Computed values

1. rhombohedral ordered GaSe$_{0.5}$S$_{0.5}$ (R3m), +0.5% axial strain in the [1$\bar{1}$00] direction: rVV10 (remark: without LO-TO splitting) maximum zone-center phonon frequency (no LO-TO splitting) 323 1/cm; vs measured: unstrained GaSe0.5S0.5 (alloy, layered hexagonal, P63/mmc): highest zone-centre phonon 340 cm⁻¹ (Raman spectroscopy)
2. rhombohedral LaAlO$_{3}$ (R$\bar{3}$c), (10$\bar{1}$0) biaxial strain, ε = +1.6%: r²SCAN lowest ω$_{opt}$(Γ) (< 0 if imaginary) 55.69 1/cm, lattice thermal conductivity at 300 K, averaged over x, y and z 9.415 W/m·K, isotopically pure lattice thermal conductivity κ$_{pure}$ at 300 K, averaged over x, y and z 9.422 W/m·K; vs measured: unstrained LaAlO3 (R-3c): thermal conductivity 0.32 W/(cm K) (single crystal, substrate at superconducting YBCO bolometer operating temperature)
3. monoclinic Cs$_{2}$TlInTe$_{2}$ (Pm), superlattice, 1/1 stacking: SevenNet-0 (machine-learned potential) (remark: doubtful: it relaxed to a cell whose proportions differ from the given one's by over 8%) E$_{f}$ -0.69 eV per atom
4. hexagonal Nb$_{2}$WAlC$_{2}$ (P6$_{3}$mc): PET-OMAD-S (machine-learned potential) lowest ω$_{opt}$(Γ) (< 0 if imaginary) 55.87 1/cm